Computed values

| formula | symmetry | system | theory | remark | result | experiment |
|---|---|---|---|---|---|---|
| YBiSc2O6 | P-6m2 | 2 + 2 superlattice | DFT (PBEsol) | doubtful: it includes the strain energy of another functional's geometry | enthalpy of formation -3.0 eV/atom | - |
| IrPt | P-3m1 | 3:3 superlattice | DFT (PBEsol) | - | atomic volume 15 Å³ per atom | - |
| CdMnS2 | P3m1 | - | DFT-LDA | - | atomic volume 22 Å³ per atom | - |
| HfSe2 | - | nanosheet, double layer, interlayer rotation 180°, Se–Se eclipsed across the interface | LDA (VWN) | - | calculated band-gap energy 0.3 eV | - |
| GeSSe | - | nanosheet, 2L, θ = 180°, S atop Se | PBEsol+D3 | doubtful | work function 5.7 eV | - |
| Pb4TeSSe2 | P4mm | 1:1 superlattice | DFT (PBEsol) | - | atomic volume 29 Å³ per atom | - |
| SnPbSTe | Pm | 2:2 superlattice | DFT (PBE) | - | enthalpy of formation -0.4 eV/atom | - |
| HgZnSeS | R3m | 4:4 superlattice | DFT (PBE) | - | calculated band-gap energy 0.0 eV | - |
| WO2 | - | sheet, two layers, parallel, O over a hollow | DFT-LDA | - | E_vac − E_CBM 5.3 eV | - |
| wurtzite InSb | - | - | DFT (PBE) | - | atomic volume 37 Å³ per atom | InSb (F-43m): volume 33.85 Å³/atom (diffraction) |
| Ge2SnSiO8 | P1 | 1 + 1 superlattice | DFT (PBEsol) | - | compression modulus 14 GPa | - |
| In2SeS | - | nanosheet, 180°-twisted bilayer with Se in the hollow position | PBE+D2 | doubtful | ionization potential 6.0 eV | - |
| PtSSe | - | sheet, two layers, turned 180°, Se over Se | PBE+D3(BJ) | doubtful | E_vac − E_CBM 5.2 eV | - |
| InAl3As2P2 | Amm2 | 1:1 superlattice | GW (G0W0@PBE) | - | calculated band-gap energy 1.8 eV | - |
| Zn2AlInP2S2 | R3m | 1 + 1 superlattice | DFT-LDA | - | directionally averaged hole effective mass (harmonic mean) 0.277 m_0 | - |
| ScBiSe2Te | - | nanosheet, bilayer, parallel stacking, Te above subsurface Se | HSE06 hybrid DFT | doubtful: the step to a band edge, which was taken from another method's bands, may not hold here | calculated band-gap energy 0.3 eV | - |